DFT results

Within PET-OMat-S (machine-learned potential), ZrW5N6 (space group C2/m) is found to have a heat of formation of -0.23 eV/atom. titanium monoselenide (space group Pnma) was studied in GGA-PBEsol, where its volume per atom equals 16.9 Å3/atom. Experiment gives TiSe (Pnma) a volume of 17.56 Å³/atom (diffraction). Within HSE06@PBE, Sb2As2Se3Te3 (space group Pm) (uniaxially strained by -2.4% along [100]) (remark: doubtful: the step to a band edge, which was taken from another method's bands, may not hold here) is found to have a calculated electronic band gap of 0.50 eV. Within LAK, AlMoGeN (space group P-6m2) (1.5 GPa) is found to have a DOS near E_F (about ±0.2 eV) of 0.450 states/eV per atom. Within GGA-PBE, a 2D slab of Cu2MnBr6 (+1.5% in-plane biaxial strain) is found to have a net spin moment of 0.33 μB per atom. titanium orthosilicate (space group P-42_1m) (at the lattice parameters of GeSiO4) was studied in GGA-PBEsol, where its calculated smallest direct gap equals 1.642 eV. Within PBEsol+D3, Cs2PbO3 (space group Cmc2_1) (4 GPa) is found to have an electron effective mass m* of 0.45 mₑ. Ba3Bi2O6 (space group I4/mmm) was studied in r2SCAN meta-GGA, where its volume per atom equals 19.3 Å3/atom. A 2D slab of platinum diselenide was studied in GGA-PBE, where its E_vac − E_CBM equals 4.36 eV. mercury selenide (space group P3_221) was studied in GGA-PBE (remark: without LO-TO splitting), where its highest optical phonon frequency at Γ equals 220 1/cm. In experiments on HgSe (F-43m), the highest zone-centre phonon is 133 cm⁻¹ (90 K, Raman scattering). LiCaLaHf3O9 (space group P3m1) was studied in GGA-PBE, where its calculated smallest direct gap equals 3.587 eV. fluorite-type CoSi2 (space group Fm-3m) (-3% uniaxial strain along [111], other dimensions held) was studied in GGA-PBEsol (remark: without LO-TO splitting), where its highest optical phonon frequency at Γ equals 377 1/cm. Within DFT-LDA, Ba2PCl (space group R-3m) is found to have a volume per atom of 32.6 Å3/atom. In experiments on it, the volume is 35.15 Å³/atom (diffraction). NbMo3S7Se (space group P3m1) (at 8 GPa) was studied in PBE+D3(BJ), where its cell length a equals 3.133 Å, its length of lattice vector c equals 22.72 Å, its crystallographic density D_x equals 5.883 g/cm3, its mean nearest-neighbour distance equals 2.399 Å, its shortest Se–neighbor distance in the first coordination shell equals 2.500 Å and its distance from selenium to the furthest atom in its first coordination sphere equals 2.500 Å. Within GFN1-xTB (tight binding), rutile (titanium dioxide) (biaxial ε_∥ = -0.75%, (001) plane) is found to have a lowest zone-centre optic mode frequency (negative when imaginary) of -178.7 1/cm. PtPdSnSi (space group Pmc21) (-1% biaxial strain in the (010) plane) was studied in GGA-PBEsol, where its volume per atom equals 17.0 Å3/atom.